TiRu2CN2 (space group P-3m1, trigonal) by hybrid DFT (HSE06) -> lowest optical phonon at the zone centre (negative if imaginary) -414.3 cm⁻¹
gallium antimonide-I, +0.8% biaxial strain parallel to (111) by PET-OMat-S (machine-learned potential) -> mean lattice thermal conductivity at 300 K 23.80 W/(m K), lattice thermal conductivity across the c axis at 300 K 23.56 W/(m K), lattice thermal conductivity along the c axis at 300 K 24.29 W/(m K), mean lattice thermal conductivity at 300 K with a single isotope of each element 24.29 W/(m K); vs expt.: unstrained GaSb (F-43m): thermal conductivity = 40 W/(m K) (300 K); unstrained GaSb (cubic, F-43m): thermal conductivity = 0.35 W/(cm K) (298 K)
La2PtPdP2 (space group P-6m2, hexagonal), -1% biaxial strain parallel to (0001) by DFT (PBEsol) -> volume 20.3 Å³/atom
FrKBr2 (space group R-3m, rhombohedral) by PET-MAD-S 1.6+D3(BJ) (machine-learned potential) -> lowest optical phonon at the zone centre (negative if imaginary) 35.34 cm⁻¹